HoBi2O4Br [P4/mmm], evaluated at temperature T = 300 K by r2SCAN -> κph 6.8 W/m-K, lattice contribution to thermal conductivity in the isotopically pure limit 6.8 W/m-K, lattice thermal conductivity including grain-boundary scattering (100 nm grains) 4.8 W/m-K, lattice heat diffusivity 3.3 mm²/s, heat capacity at constant volume (Cv) 2.05 MJ/(m³ K), mode-heat-capacity-weighted average anharmonic linewidth as a percentage of frequency 2.7
Sr3In5 [Cmcm], holes in the valence band by r2SCAN + spin-orbit coupling (remark: The undoped crystal's own electrons and holes change the coefficient by 10 μV/K or more up to 10²¹ per cm³ at 300 K, up to 10²¹ at 600 K and up to 10²¹ at 900 K, and the second set's often at heavier doping and lower temperature too. Those values hang on the overlap, and on giving electrons and holes the same relaxation time. r2SCAN can close a real gap. HSE06 gives these bands no gap) -> Seebeck coefficient at 600 K and a carrier concentration of 1e+18 cm⁻³ 13 uV/K, Seebeck coefficient at 600 K and a carrier concentration of 1e+19 cm⁻³ 13 uV/K, Seebeck coefficient at 600 K and a carrier concentration of 1e+20 cm⁻³ 12 uV/K, Seebeck coefficient at 600 K and a carrier concentration of 1e+21 cm⁻³ 9 uV/K
HfZrO4 [P21] by r2SCAN -> static k value 23.6; vs observed: Hf0.5Zr0.5O2 (alloy): static permittivity 61 (10 nm film, 1 kHz, zero bias, oxygen-deficient (0.1 s ozone dose), mixed orthorhombic/tetragonal, small-signal capacitance)
zinc-blende indium antimonide [F-43m], Sb(3d5/2) photoemission peak by HSE06 -> electron binding energy with the valence band edge Ev taken as zero 524.72 eV
TaNbO5 [Pnma] by r2SCAN (remark: has imaginary modes) -> high-frequency relative permittivity 4.04, RI 2.01, birefringence 0.035, sub-gap reflectivity R 0.112, electronic contribution to the polarizability 15.0 Å³ per formula unit, highest LO frequency of the IR-active modes 1023 cm-1
chalcopyrite cadmium germanium arsenide by r2SCAN+rVV10 -> √⟨u²⟩ per Cartesian component for Cd at 0 K 0.046 Å, √⟨u²⟩ per Cartesian component for Ge at 0 K 0.042 Å, √⟨u²⟩ per Cartesian component for As at 0 K 0.043 Å
karrooite (magnesium dititanate) by r2SCAN -> axial thermal expansivity (1/a)(da/dT) at room temperature 3.7 ppm/°C, αb (300 K) 7.2 ppm/°C, coefficient of thermal expansion (CTE) in the c direction at room temperature 10.1 ppm/°C; vs observed: linear thermal expansion coefficient 8.22 10⁻⁶/K (298 to 773 K), linear thermal expansion coefficient 15.64 10⁻⁶/K (pseudobrookite, along c, 298 to 873 K, in situ neutron powder diffraction)
AsS2 [P2_1], S(2p) photoemission peak, reference: 2H-TaS2, in space group 194 by r2SCAN -> electron binding energy with the valence band edge Ev taken as zero 161.64 eV, core-level shift 0.83 eV, initial-state component of the XPS chemical shift 0.42 eV, final-state contribution to the core-level shift 0.41 eV
Gd3AlO [Pm-3m] by r2SCAN -> √⟨u²⟩ per Cartesian component for Gd at 298 K 0.088 Å, √⟨u²⟩ per Cartesian component for Al at 298 K 0.095 Å, √⟨u²⟩ per Cartesian component for O at 298 K 0.079 Å
PrPdCd [P-62m] by r2SCAN -> plasma frequency along the a axis 2.9 eV, c-axis plasma frequency 4.2 eV
ordered Mg0.5Hg0.5Se [I-42d] by r2SCAN and r2SCAN+rVV10 -> static k value 12.7
Ba6ZrO8 [Fm-3m], conduction electrons by r2SCAN + spin-orbit coupling -> (S²σ/τ)_max at room temperature 11 ×10¹⁰ W/(m K² s), (S²σ/τ)_max at T = 600 K 37 ×10¹⁰ W/(m K² s), (S²σ/τ)_max at T = 900 K 66 ×10¹⁰ W/(m K² s)
BaAgInSe3 [P2_1/m], holes in the valence band by HSE06 + spin-orbit coupling -> Seebeck coefficient at room temperature and a carrier concentration of 1e+18 cm⁻³ 514 uV/K, Seebeck coefficient at room temperature and a carrier concentration of 1e+19 cm⁻³ 319 uV/K, Seebeck coefficient at room temperature and a carrier concentration of 1e+20 cm⁻³ 147 uV/K, Seebeck coefficient at room temperature and a carrier concentration of 1e+21 cm⁻³ 15 uV/K
ordered Sr0.8Ca0.2F2 [I4/m], holes in the valence band by HSE06 + spin-orbit coupling -> Seebeck coefficient at 600 K and a carrier concentration of 1e+18 cm⁻³ 883 uV/K, Seebeck coefficient at 600 K and a carrier concentration of 1e+19 cm⁻³ 685 uV/K, Seebeck coefficient at 600 K and a carrier concentration of 1e+20 cm⁻³ 487 uV/K, Seebeck coefficient at 600 K and a carrier concentration of 1e+21 cm⁻³ 293 uV/K
CuTaO3 [C2/m] by r2SCAN -> formation enthalpy -2.28 eV atom⁻¹
BiOS [I4/mmm] by r2SCAN+rVV10 and r2SCAN -> αe 1.15, electron polaron binding energy Ep 45 meV, valence-band Fröhlich constant 1.42, binding energy of the hole polaron 57 meV, mean polar LO phonon energy 39 meV